Calculated properties

- trigonal magnesium antimonide (Mg3Sb2) (P-3m1): r2SCAN+rVV10 vibrational free energy (50 K) 28 meV/atom, vibrational free energy (100 K) 23 meV/atom, vibrational free energy (200 K) 1 meV/atom, vibrational free energy (298 K) -31 meV/atom, vibrational free energy (600 K) -175 meV/atom, vibrational free energy (1000 K) -424 meV/atom
- ZnFeSi2O6 (C2/c), at 600 K: r2SCAN+U lattice thermal conductivity 3.1 W/(m K), isotopically pure lattice thermal conductivity 3.1 W/(m K), lattice thermal conductivity in 100 nm grains 2.7 W/(m K), lattice thermal diffusivity 0.95 mm²/s, isochoric heat capacity 3.21 MJ/(m³ K), heat capacity weighted anharmonic linewidth percent of frequency 4.5
- Al3BN4 (Cm), electrons: r2SCAN+SOC highest power factor over relaxation time (with a coefficient of at least 100 microvolt per K, 300 K) 3.5 ×10¹⁰ W/(m K² s), highest power factor over relaxation time (with a coefficient of at least 100 microvolt per K, 600 K) 23 ×10¹⁰ W/(m K² s)
- O1-CoO2 (P-3m1): r2SCAN+U+rVV10 volume 9.8 Å³ per atom; vs experiment: CoO2 (Cm): volume = 10.12 Å³/atom (diffraction)